| compound | space group | case | expt. | theory | volume [Å³/atom] |
|---|---|---|---|---|---|
| Cu2SbBr | P3m1 | at 1 GPa | - | LDA | 22.0 |
| sinoite (disilicon dinitride oxide) | - | +3.6% (010) biaxial strain | unstrained Si2N2O (Cmc21): volume 11.76 Å³/atom (diffraction) | PBEsol | 12.6 |
| Mo2N | I41/amd | +1% uniaxial strain along [001] | unstrained Mo2N (I41/amd): volume 11.76 Å³/atom (diffraction) | LDA | 11.6 |
| orthorhombic tridymite (silicon dioxide) | C222_1 | -2% (001) biaxial strain | unstrained SiO2 (C2221): volume 15.08 Å³/atom (diffraction) | non-SCC DFTB (tight binding) | 13.4 |
| B2NP | R3m | +1% biaxial strain in the (0001) plane | - | SevenNet-0 (machine-learned potential) | 8.9 |
| B2 muriate of potash | - | - | KCl (Fm-3m): volume 31.15 Å³/atom (diffraction) | PBE | 28.2 |
| CuAu-ordered GaP0.5As0.5 | - | - | - | r²SCAN+rVV10 | 21.3 |
| Li8HfO6 | R-3 | +3% [0001] uniaxial strain | - | MACE-MPA-0 (machine-learned potential) | 9.3 |
| delta2-molybdenum mononitride | - | -1.5% [0001] uniaxial strain | unstrained MoN (P63mc): volume 10.01 Å³/atom (diffraction) | PET-OMAD-S (machine-learned potential) | 9.7 |
| Nb5C2N3 | R-3m | external pressure of 8 GPa | - | SevenNet-l3i5 (machine-learned potential) | 10.9 |
| Se (elemental selenium) | C2/m | - | Se (P21/c): volume 29.81 Å³/atom (299 K, diffraction) | PBE+D3(BJ) | 22.0 |
| CoPd3Ni2 | Amm2 | +2% biaxial strain in the (001) plane | - | MACE-MPA-0 (machine-learned potential) | 13.7 |
| La2Co2I | P-6m2 | - | - | PBE | 25.7 |
| La2YTaO7 | Cmmm | external pressure of 7.5 GPa | - | PBEsol | 13.7 |
| ordered In0.4Ga0.6Sb | Imm2 | -1.2% [100] uniaxial strain | - | optB88-vdW | 32.8 |
| AgBeAs | P63/mmc | - | - | PET-MAD-S 1.6 (machine-learned potential) | 17.2 |